Task: estimate the linear response in PBEsol result for cubic LiScIrSn (space group F-43m).
Answer: electron-phonon coupling strength 0.39

Q: What does r2SCAN+rVV10 give for LiMo2Te4F (space group P63/mmc)?
A: The total magnetic moment per atom is 0.0 μ_B/atom.

Task: estimate the PBEsol result for cubic Li4Ba3SrF12 (space group Im-3m).
Answer: static relative permittivity 21

Task: estimate the PBEsol with the coupling to phonons result for cubic PaO2 (space group Fm-3m).
Answer: γ 7.73 mJ/(mol K²)

Q: What does r2SCAN give for monoclinic YAsS (space group C2/m)?
A: The total magnetic moment per atom is 0.0 μ_B/atom.

Task: estimate the r2SCAN+rVV10 result for rhombohedral RaSCl6 (space group R-3m).
Answer: density ρ 3.80 g cm⁻³, formation energy ΔEcp relative to the most competing phases 76 meV atom⁻¹ and cohesive energy Ec 2.80 eV per atom

Q: What does time-dependent r2SCAN give for TcOs2 (space group P63/mmc)?
A: The main peak position of the TDDFT energy-loss function is 30.3 eV.

Q: What does HSE06 give for NaNbI2Cl6 (space group P-1)?
A: The calculated energy gap is 1.7 eV.

Q: What does r2SCAN give for ZnMoN2 (space group P63mc) (temperature: 300)?
A: The direction-averaged phonon thermal conductivity of the isotopically pure crystal at 300 K from the Boltzmann transport equation with r2SCAN is 19.94 W m-1 K-1, the Γ_4ph/Γ_total of heat-carrying phonons at 300 K (r2SCAN, BTE) is 7 % and the cutoff MFP giving half of the total lattice thermal conductivity at 300 K by the BTE with the r2SCAN meta-GGA is 23.4 nm.

Q: What does DD-r2SCANH with spin-orbit coupling give for hexagonal Tl3OCl (space group P6_3/mmc)?
A: The calculated energy gap is 2.4 eV.

Task: estimate the HSE06 result for cubic LaPtSb (space group F-43m).
Answer: calculated min. direct gap 0.78 eV

Q: What does r2SCAN+rVV10 give for rhombohedral KPb (space group R-3m)?
A: The atomic volume is 38 A^3/atom.
In experiments on KPb (I41/acd), the volume is 39.21 Å³/atom (diffraction).

Q: What does strained cells' stresses (r2SCAN+rVV10) give for tetragonal RbBrCl (space group I4/mmm)?
A: The longitudinal (P-wave) modulus fed into AMSET is 19 GPa.

Q: What does r2SCAN+rVV10 give for tetragonal LaGaN2 (space group I-42d)?
A: The total magnetic moment per atom is 0.0 μ_B/atom.

Q: What does r2SCAN, of the electrons alone, at long wavelengths give for cubic PdP4S3 (space group I-43m)?
A: The birefringence is 0.000 and the refractive index (RI) is 2.261.

Q: What does r2SCAN give for K2NiF4-type Ba2ZrS4?
A: The calculated Kane energy parameter of the lowest vertical band-to-band transition is 0.25 eV and the calculated absorption onset offset E_onset − Eg is 0.33 eV.

Task: estimate the r2SCAN result for tetragonal Th3Ru (space group I-42m).
Answer: solar absorptance of a flat surface 27 %, plasmonic FOM (−Re ε/Im ε) at 633 nm 0.54, R at 633 nm 72 %, visible light transmittance of a film 10 nm thick 13 %, polarised reflectance contrast ΔR at 633 nm 2 points and plasma frequency anisotropy ωp,mid/ωp,max along the principal axes 0.69

Task: estimate the the Wannier-Mott model (on r2SCAN's masses and permittivity) result for trigonal KSnGeH (space group P3m1).
Answer: a_exc (Wannier-Mott) 92.8 angstrom and Wannier-Mott exciton binding energy 0.008 eV

Q: What does r2SCAN, for the best-conducting or the mean polarisation give for cubic Ba2BiSnO6 (space group Fm-3m)?
A: The photon energy for an interband contribution of 1 to the imaginary permittivity (light polarized along the best-conducting direction or polarization-averaged) is 2.95 eV and the lowest plasmon energy ħω_p (highest-conductivity or averaged polarization) is 1.29 eV.

Q: What does r2SCAN give for hexagonal Ba3Ta6Si4O26 (space group P-62m)?
A: The total magnetic moment per atom is 0.0 μ_B/atom.

Task: estimate the HSE06 result for tetragonal Li2MgCdSb2 (space group P-4m2).
Answer: atomic volume 25 A^3/atom

Q: What does r2SCAN give for rhombohedral Sc4B3C (space group R-3m)?
A: The formation energy is -0.7 eV per atom.

Task: estimate the r2SCAN, from the Fermi surface result for tetragonal YNiAsO (space group P4/nmm).
Answer: mean plasma energy ħω_p 4.09 eV

Q: What does PBEsol give for hexagonal ReTc3 (space group P6_3/mmc)?
A: The ω_log is 17.1 meV, the clean-limit London penetration depth is 34 nm, the superconducting coherence length in the clean limit is 50 nm, the relative width of the superconducting gap distribution on the Fermi surface is 46 % and the electron–phonon coupling constant times mean square phonon energy is 311 meV².

Q: What does PBEsol give for tetragonal LuCu2Ge2 (space group I4/mmm)?
A: The ρ(300 K) is 13 μΩ·cm.

Task: estimate the r2SCAN result for tetragonal CsNb2HO5 (space group P4_12_12) (no spin).
Answer: formation energy -2.4 eV per atom

Task: estimate the r2SCAN+rVV10 result for trigonal GeSiH (space group P-3m1).
Answer: total magnetic moment per atom 0.0 μ_B/atom

Task: estimate the r2SCAN result for CsPt3Pb3 (space group R-3m).
Answer: density ρ 10.95 g cm⁻³, formation energy ΔEcp relative to the most competing phases 256 meV atom⁻¹, cohesive energy Ec 3.81 eV per atom and DOS(EF) 0.76 per eV per atom

Q: What does r2SCAN+rVV10 give for orthorhombic Pb(OH)2 (space group Fdd2)?
A: The formation energy ΔEcp relative to the most competing phases is 37 meV atom⁻¹.

Q: What does r2SCAN+rVV10 give for monoclinic LuCI (space group C2/m)?
A: The total magnetic moment per atom is 0.0 μ_B/atom.

Q: What does r2SCAN give for orthorhombic Mg2ZnReN4 (space group Pmn2_1)?
A: The density ρ is 5.86 g cm⁻³ and the cohesive energy Ec is 4.52 eV per atom.

Q: What does r2SCAN+rVV10 give for monoclinic Sr2Sb2O2S3 (space group C2/c)?
A: The atomic volume is 22 A^3/atom.